Computed values

compound	symmetry	case	method	remark	result	observed
Hf2NbSi	#123	on the lattice of Hf2NbGa	rSCAN	-	average DOS within approximately ±0.2 eV of the Fermi level 0.739 states/eV per atom; mean magnitude of the group velocity on the Fermi surface 3.565 10⁵ m/s	-
TlSiS3	P-31m	-	HSE06+D3	-	cell volume per atom 23.0 Å^3/atom	-
Ga3AlBAs5	#160	-	PET-MAD-S 1.6 (machine-learned potential)	-	formation energy per atom -0.28 eV per atom	-
Y2LuGaN	#123	-	GGA-PBEsol	-	single-crystal elastic constant C33 218.0 GPa; single-crystal elastic constant C44 68.76 GPa; Drude plasma energy ħω_p averaged over directions 3.325 eV; ab-plane unscreened plasma frequency 3.347 eV; unscreened plasma frequency along c 3.279 eV; mean ρ_0 × λ over crystal directions 21.79 10⁻¹⁶ Ω m²	-
TiNi5Al4	#123	on the lattice of ScNi5Al4	r²SCAN+rVV10	-	average DOS within approximately ±0.2 eV of the Fermi level 0.638 states/eV per atom	-
PtGe	Imm2	on the lattice of SnGe	HSE	-	calculated band gap 0.00 eV	unstrained PtGe (phase not stated): band gap 0 eV (a metal, no gap)
Cs2ZnPbCl6	#225	-	GGA-PBEsol	without LO-TO splitting	highest optical phonon frequency at Γ 281 1/cm	-
Pd3ZnO6	#65	-	GGA-PBEsol	without LO-TO splitting	highest optical phonon frequency at Γ 727 1/cm	-
CdZn3SSe3	#156	on the lattice of MgZn3SSe3	GGA-PBEsol	without LO-TO splitting	highest optical phonon frequency at Γ 320 1/cm	-
LiLa2CuO2S2	P-4m2	+1.6% biaxial strain in the (100) plane, other dimensions held	HSE	-	calculated band gap 3.27 eV	-
Cu2CdPbS2Se2	#42	-	SevenNet-l3i5 (machine-learned potential)	-	formation energy per atom -0.31 eV per atom	-
CaSb2ZrO6	#146	-	GGA-PBEsol	-	formation energy per atom -2.28 eV per atom	-
t-zirconia	-	-1% biaxial strain in the (100) plane	r²SCAN	-	cell volume per atom 11.2 Å^3/atom	unstrained ZrO2 (P42/nmc): volume 11.13 Å³/atom (diffraction)
TaWMo2S8	#156	+1.5% biaxial strain in the (0001) plane	LAK	-	average DOS within approximately ±0.4 eV of the Fermi level 0.176 states/eV per atom	-
NiPtF6	R-3	-	HSE	-	cell volume per atom 12.6 Å^3/atom	volume 12.00 Å³/atom (diffraction)
Na2AgAuSe2	#187	-	LDA	-	formation energy per atom -0.52 eV per atom	-
silver tungsten sulfide (Ag2WS4)	#121	+2% uniaxial strain along [100]	rVV10	-	E_strained − E_unstrained 1.781 meV per atom; σ (uniaxial, tension positive) 1.133 GPa	-
Y4BiAsO4	#65	-	r²SCAN	-	formation energy per atom -2.95 eV per atom	-
Sr2La2Ag2SeS5	Cm	-	PBEsol+D3(BJ)	-	conduction-band effective mass 0.44 m_0	-
hcp iridium	-	+1.2% biaxial strain in the (11-20) plane	MEAM (force field)	-	cell volume per atom 14.4 Å^3/atom	unstrained Ir (Fm-3m): volume 14.15 Å³/atom (diffraction)
Be2Ge2P3Sb	C2	-	HSE	-	average of the 4 shortest interatomic distances from the Sb site 2.482 Å	-
RbMgN3O6	#146	-	MACE-MPA-0 (machine-learned potential)	-	cell volume per atom 14.3 Å^3/atom	-
HgIn4As4S	#160	-	HISS	-	calculated minimum direct energy gap 0.717 eV	-
SrCaMo2O8	#82	-	RS-DDH	-	calculated band gap 5.87 eV	-
Na2NiO2	#164	-	vdW-DF	-	highest spin magnetic moment among all atomic sites 1.108 μ_B	-
CaBi2SnO6	#146	+1% uniaxial strain along [11-20], other dimensions held	HSE	-	calculated band gap 4.33 eV	-
Ga3AlN4	P-43m	-0.8% uniaxial strain along [001]	rev-vdW-DF2	-	calculated band gap 2.33 eV	Al0.25Ga0.75N (alloy, amorphous): optical gap 4.1 eV (film, from transmission cutoff near 300 nm, UV-visible transmission)
Ru2W3CN4	P3m1	on the lattice of Ti2W3CN4	PBEsol+DMFT	-	calculated band gap 0.00 eV	-
Rb2CaCl2I2	#139	+2% biaxial strain in the (001) plane	GGA-PBEsol	-	frequency of the lowest Γ-point optical mode (negative values denote imaginary frequencies) 29.87 1/cm; mean clamped-ion dielectric constant 2.979; orientationally averaged refractive index in the long-wavelength limit 1.726; birefringence n_∥ − n_⊥ relative to the optic axis 0.045	-
ordered Sn0.4Si0.1Ge0.5	#160	at 2 GPa	BEEF-vdW	-	average DOS within approximately ±0.2 eV of the Fermi level 0.099 states/eV per atom	-
Ta2W2Ti	#107	-	HSE12s	-	calculated band gap 0.00 eV	-
nickel(II) sulfide (NiS)	#225	-	LDA	-	formation energy per atom -0.40 eV per atom	NiS (phase not stated): formation enthalpy -20.4 kcal/mol (298 K)